Computed values

| Formula | Symmetry | System | expt. | Method | Result |
|---|---|---|---|---|---|
| InIrS3 | Pna21 | - | - | DFT-r2SCAN | theoretical density 7.31 g/cm^3; formation energy with respect to competing phases 91 meV/atom; energy of cohesion 4.22 eV/atom |
| KCrO2 | P63/mmc | - | KCrO2 (R-3m): volume = 11.97 Å³/atom (diffraction) | DFT-r2SCAN | average volume per atom 11.9 Å^3/atom |
| ZrIrBe intermetallic | Pnma, No. 62 | - | - | DFT-r2SCAN | average volume per atom 14.8 Å^3/atom |
| strontium iodide (SrI2) | Fm-3m, No. 225 | - | - | DFT-r2SCAN | bulk modulus K 24 GPa |
| Al3PSe3 | Pc, No. 7 | - | - | DFT-r2SCAN | theoretical density 3.49 g/cm^3; formation energy with respect to competing phases 11 meV/atom; energy of cohesion 4.03 eV/atom |
| monoclinic VAg3O4 | - | - | - | DFT-HSE06 | theoretical direct gap Eg^dir 2.45 eV |
| calcium yttrium thorium oxide (CaY2ThO6) | P-3m1, No. 164 | - | - | DFT-HSE06 | heat of formation -3.56 eV/atom |
| manganese iron platinum silicide (Mn2Fe7Pt3Si8) | Pmmm, No. 47 | - | - | DFT-PBE | theoretical density 9.20 g/cm^3; formation energy with respect to competing phases 59 meV/atom; energy of cohesion 5.23 eV/atom; N(EF) 0.17 per eV per atom |
| RaP2F12 | P-1, No. 2 | - | - | r2SCAN+rVV10 | heat of formation -3.18 eV/atom |
| copper manganese fluoride (CuMnF6) | P-1, No. 2 | - | - | DFT-r2SCAN | heat of formation -2.35 eV/atom |
| sodium copper nickel oxide (Na2CuNiO4) | P-1, No. 2 | - | - | r2SCAN+U | average volume per atom 9.9 Å^3/atom |
| VP2O7 | Fdd2, No. 43 | - | - | r2SCAN+rVV10 | maximum altermagnetic splitting ΔE_max 0.00 eV; average AM spin splitting 0.001 eV; E(lowest non-altermagnetic order) − E(lowest altermagnetic order) 0.3 meV per magnetic atom |
| nickel aluminum tin germanide (Ni4Al4SnGe) | P3m1, No. 156 | - | - | DFT-PBE | heat of formation -0.47 eV/atom |
| defect chalcopyrite ZnGa2Se4 | I-4 | - | - | DFT-r2SCAN | average volume per atom 24.2 Å^3/atom |
| iron sulfide (FeS) | Pnnm, No. 58 | - | FeS (NiAs type, P63/mmc): cohesive energy = 4.14 eV per atom; FeS (phase not stated): density = 4.7 g/cm³ (298 K) | DFT-r2SCAN | theoretical density 3.88 g/cm^3; formation energy with respect to competing phases 43 meV/atom; energy of cohesion 4.32 eV/atom; N(EF) 0.46 per eV per atom |
| PtHg4 intermetallic | Im-3m, No. 229 | - | volume = 23.83 Å³/atom (diffraction) | DFT-r2SCAN | average volume per atom 24.8 Å^3/atom |
| thallium cobalt manganese oxide (TlCoMn3O8) | P-3m1, No. 164 | - | - | r2SCAN+rVV10 | bulk modulus K 66 GPa |
| nickel niobium telluride (NiNbTe2) | Pmna, No. 53 | - | - | r2SCAN+rVV10 | theoretical band gap 0.00 eV |
| sodium nickel selenide (NaNiSe) | P4/nmm, No. 129 | double counting: fixed, kelvin: 600 | - | PBEsol+DMFT at 600 K with a fixed double counting | magnetic-ion character at the poorer band edge in DMFT, set to 0 if gapless or if a wide band determines the gap 67 % |
| NH4Se2Br3 | P-1, No. 2 | - | - | r2SCAN+D4 | theoretical band gap 1.83 eV |
| CsNaBe2F6 | P21 | - | - | DFT-r2SCAN | heat of formation -3.32 eV/atom |
| Pd5CuBi2 | Pmma | - | - | DFT-r2SCAN | theoretical density 12.32 g/cm^3; formation energy with respect to competing phases 49 meV/atom; energy of cohesion 3.80 eV/atom; N(EF) 0.47 per eV per atom |
| barium ytterbium oxide (BaYb4O5) | C2/m, No. 12 | - | - | DFT-HSE06 | theoretical direct gap Eg^dir 0.55 eV |
| manganese technetium oxide (MnTcO3) | P-1, No. 2 | - | - | r2SCAN+U | largest atomic magnetic moment 4.04 Bohr magnetons; saturation magnetic polarisation Js 0.00 T; energetic preference for ferromagnetism over the lowest-lying alternative ordering -115.9 meV per magnetic atom |
| yttrium manganese palladium silicide (Y2MnPd3Si4) | P-4m2, No. 115 | - | - | DFT-r2SCAN | average volume per atom 17.0 Å^3/atom |
| palladium scandium oxide (Pd2ScO4) | I41/a, No. 88 | - | - | DFT-r2SCAN | theoretical density 7.03 g/cm^3; formation energy with respect to competing phases 10 meV/atom; energy of cohesion 5.08 eV/atom; N(EF) 0.15 per eV per atom |
| ZnGeTeO6 | P42nm, No. 102 | - | - | DFT-r2SCAN | theoretical band gap 1.49 eV |
| LaCd2 intermetallic | P6/mmm, No. 191 | - | - | DFT-r2SCAN | average volume per atom 26.8 Å^3/atom |
| lithium lanthanum niobium oxide (LiLa2NbO6) | P21/c, No. 14 | - | - | DFT-HSE06 | average volume per atom 12.9 Å^3/atom |
| titanium vanadium carbide (Ti2VC3) | P-3m1, No. 164 | - | - | DFT-r2SCAN | G-modulus 211 GPa; Young modulus 507 GPa |
| LaMnRuGe2 | P4/nmm | - | - | DFT-r2SCAN | theoretical density 7.54 g/cm^3; formation energy with respect to competing phases -13 meV/atom; energy of cohesion 4.95 eV/atom; N(EF) 0.32 per eV per atom |
| Na3CuP2O8 | C2/m, No. 12 | - | - | DFT-r2SCAN | heat of formation -2.08 eV/atom |